rVV10 predicts that a two-dimensional crystal of orthorhombic CoTeI (Pmmn) (1-layer slab) has a formation energy of -0.19 eV/atom. HSE06 gives Mg3Ag4Al (I4/mmm) a formation energy of -0.21 eV/atom. LAK gives Ni6TiSi4 (P-6m2) (remark: doubtful: it includes the strain energy of another functional's geometry) a formation energy of -0.47 eV/atom. HSE06 predicts that YO2 (C2/m) has a formation energy of -3.09 eV/atom. LDA predicts that monoclinic Sr2Zn2InGa5 (C2) (remark: doubtful: it includes the strain energy of another functional's geometry) has a formation energy of -0.41 eV/atom. SevenNet-0 (machine-learned potential) predicts that monoclinic Ba2Cu2Cr2TeS5 (Pm) has a formation energy of -0.96 eV/atom. r2SCAN predicts that orthorhombic InCu3O2 (Ibam) has a formation energy of -0.50 eV/atom. PET-MAD-S 1.6 (machine-learned potential) gives η-AuSn4 (Ccce) a formation energy of 0.03 eV/atom. Measurements on AuSn4 (Aea2) find a formation enthalpy of -39.5 kJ/mol (solution calorimetry).